With r2SCAN, we obtain for Au3GeSb(010) (#2) (18.7 Å thick) a work function Φ of 4.7 eV. With LDA, we obtain for a two-dimensional crystal of Ta2WS5Se (#8) (2L) a near-Fermi-level density of states (DOS, window half-width ≈ 0.2 eV) of 0.578 states/eV per atom. With r²SCAN+SOC, we obtain for Nb2Ru (P-3m1) a near-Fermi-level density of states (DOS, window half-width ≈ 0.4 eV) of 0.525 states/eV per atom. With r2SCAN, we obtain for the (010) surface of MgZn3S4 (Cm) (7.7 Å film) an ionization potential (IP) of 6.5 eV. With HSE12s, we obtain for MgYScAl (#216) a near-Fermi-level density of states (DOS, window half-width ≈ 0.4 eV) of 0.526 states/eV per atom. Calculations on a neutral O interstitial in CaPd4Au8 (C2/m) (26-atom cell) with PBEsol (remark: doubtful) yield a near-Fermi-level density of states (DOS, window half-width ≈ 0.4 eV) of 0.404 states/eV per atom. Calculations on neutral interstitial As (As(i)) in La8AsTe4S3 (#166) (supercell size: 32 atoms) with r2SCAN yield a largest displacement of a host atom of 0.354 Å. Calculations on a Cr-for-Mo substitution (CrMo) in TiTaWMo (#216) (1 of 8 replaced) with r²SCAN+rVV10 yield a near-Fermi-level density of states (DOS, window half-width ≈ 0.4 eV) of 1.075 states/eV per atom, a spin polarization around the Fermi energy of -2.24 %, a net spin magnetic moment per cell of 2.504 Bohr magnetons and a maximum spin magnetic moment on a single atom of 2.811 Bohr magnetons. With mTASK, we obtain for potassium hexafluoroarsenate(V) (#166) a calculated band gap of 8.3 eV. Calculations on MgPt3 (#65) with EAM (force field) (remark: doubtful: it relaxed to a cell whose proportions differ from the given one's by over 8%) yield a bulk modulus B of 198 GPa. Calculations on IrSiTe(010) (#14) (12.5 Å thick) with HSE06 yield a surface energy σ of 1.5 J/m^2. With PBEsol, we obtain for CuAg3Cd2Sn2Se8 (#5) a ρ of 5.825 g/cm3, a mean nearest-neighbour distance of 2.526 Å, a lattice constant a of 8.434 Å, a b-axis lattice constant of 11.87 Å, a unit cell dimension c of 8.435 Å and a β angle of the conventional unit cell of 90.01 degrees. With r2SCAN, we obtain for FrAuI2Cl (#139) an electron effective mass of 0.20 m_e. Calculations on the (100) surface of Ba2Ca2SbBiS (I4mm) (7.8 Å film) with rev-vdW-DF2 yield a work function Φ of 3.0 eV. With r2SCAN, we obtain for a neutral O monovacancy (VO) (next to 2 In and 1 Sb) in MoIn2SbO8 (#65) (24-site supercell, all Δμ = 0 relative to the elemental phases) (remark: not the ground state) a defect formation energy of 3.5 eV. Calculations on Heusler MnCo2Si (Fm-3m) with PBEsol yield a volume per atom of 11 Å3/atom. Experiment gives MnCo2Si (Fm-3m) a volume of 11.09 Å³/atom (diffraction). Calculations on YNi4ZnSn2 (R-3m) with HSE06 yield a calculated band gap of 0.0 eV. Calculations on TiCuAl5 (#8) with PBEsol yield a volume per atom of 15 Å3/atom. With HISS, we obtain for TaWMo2(010) (#44) (9.0 Å thick) a work function Φ of 4.7 eV. With r2SCAN, we obtain for CuInSn(101) (#131) (14.6 Å thick) (remark: doubtful) a near-Fermi-level density of states (DOS, window half-width ≈ 0.2 eV) of 0.353 states/eV per atom. Calculations on a S-for-Se substitution (SSe) in a sheet of titanium(IV) selenide (1 of 24 replaced) with BEEF-vdW (remark: doubtful: it includes the strain energy of another functional's geometry) yield a ΔE_sub of -0.4 eV. Calculations on a Fe-for-Co substitution (FeCo) in CoSnF6 (#148) (1 of 4 replaced) with r2SCAN yield a net spin magnetic moment per cell of 13 Bohr magnetons and a maximum spin magnetic moment on a single atom of 3.640 Bohr magnetons. With AM05, we obtain for platinum monosilicide(100) (#140) (8.2 Å thick) a near-Fermi-level density of states (DOS, window half-width ≈ 0.2 eV) of 0.357 states/eV per atom. Calculations on Ti substituting for Ta (site 1 of 2) in 4Hc-TaSe2 (P63mc) (1 in 16) with rVV10 yield a near-Fermi-level density of states (DOS, window half-width ≈ 0.4 eV) of 0.675 states/eV per atom.